Simulation summary

Compound & Space group & Functional & Remark & Volume [Å³/atom] & observed \\
\hline
antifluorite ORb$_2$ & - & PET-OMat (a learned potential that was trained on PBE), at its own relaxed structure and not DFT's & - & 26.9 & volume = 25.52 Å³/atom (diffraction) \\
P$_2$Pd$_3$S$_8$ & P$\bar{3}$m1 & r2SCAN+D4 & - & 23.1 & volume = 22.54 Å³/atom (diffraction) \\
AgTe & Pnma & LAK & it relaxed far from the starting structure & 30.3 & volume = 25.74 Å³/atom (diffraction) \\
B$_{12}$Ga$_3$IK$_3$S$_{12}$Sm & P6$_3$22 & DFT-PBE & - & 21.6 & volume = 21.05 Å³/atom (293 K, diffraction) \\
cubic antiperovskite CMgNi$_3$ & - & MS2 & - & 10.8 & - \\
w-AlN & - & optB88-vdW & - & 10.6 & volume = 10.43 Å³/atom (diffraction) \\
spodumene (AlLiO$_6$Si$_2$) & - & revPBE+D3 & - & 9.8 & volume = 9.72 Å³/atom (diffraction) \\
1T-SnSe2 & P-3m1 & r2SCANh & - & 27.7 & volume = 25.64 Å³/atom (diffraction) \\
hexagonal CuS & - & r2SCANh & - & 16.8 & volume = 16.82 Å³/atom (55 K, diffraction) \\
BLiO$_3$Sr & P2$_1$/c & LAK & - & 11.9 & volume = 11.64 Å³/atom (diffraction) \\
trigonal Se & - & DFT-HSE06 & - & 33.2 & volume = 27.10 Å³/atom (diffraction) \\
rock-salt NbC & Fm-3m & PBE+D3 & - & 11.0 & volume = 11.16 Å³/atom (diffraction) \\